First-principles data

With DFT-LDA, we obtain for ZnScInO4 (space group R3m) a mean atomic volume of 12.3 Å³/atom.

Calculations on rutile SnO2 (space group P42/mnm) (-1.5% biaxial strain in the (100) plane) with MACE-MPA-0 (machine-learned potential) yield a mean atomic volume of 12.4 Å³/atom. When unstrained SnO2 (P42/mnm) is measured, the volume is 11.92 Å³/atom (diffraction).

Calculations on MgCd3Se2Te2 (space group Cmmm) with GGA-PBEsol yield a mean atomic volume of 24.5 Å³/atom.

With PET-OMat-S (machine-learned potential), we obtain for KGe6 (space group Cmcm) a mean atomic volume of 24.6 Å³/atom.

With GGA-PBEsol, we obtain for Sc3Ga2InN6 (space group Amm2) (-2% biaxial strain in the (001) plane) a mean atomic volume of 12.5 Å³/atom.

With HSE, we obtain for IrCoV2Si2 (space group P-4m2) a mean atomic volume of 14.1 Å³/atom.

Calculations on NbTi2N3 (space group Immm) (-1% biaxial strain in the (010) plane) with r²SCAN yield a mean atomic volume of 9.8 Å³/atom.

Calculations on Sr2Si3O8 (space group C2/m) with GGA-PBEsol yield a mean atomic volume of 11.3 Å³/atom.